Simulation summary

When GaCd₃Sb₃ [P2₁2₁2₁] is calculated with r2SCAN+rVV10, the formation energy is -0.1 eV/atom. When CaBr₂ (calcium bromide) [R-3m] is calculated with r2SCAN+rVV10, the formation energy is -2.3 eV/atom. When CaBr2 (Pnnm) is measured, the formation enthalpy is -683 kJ/mol (298.15 K, solution calorimetry). We ran r²SCAN on Cu3MnO4 [Pmma] and found that its formation energy is -1.1 eV/atom. We ran r2SCAN+rVV10 on Hg₂TeI [C2/c] and found that its formation energy is -0.2 eV/atom. We ran r2SCAN+U on Li2V5O12 [P1] and found that its formation energy is -2.4 eV/atom. We ran r²SCAN on Al₅Ni₂Y [Immm] and found that its formation energy is -0.6 eV/atom. We ran r²SCAN on Li₃SF [R-3c] and found that its formation energy is -2.1 eV/atom. We ran r²SCAN on Li₄FeN₂ (lithium nitridoferrate(II)) [Immm] and found that its formation energy is -0.4 eV/atom.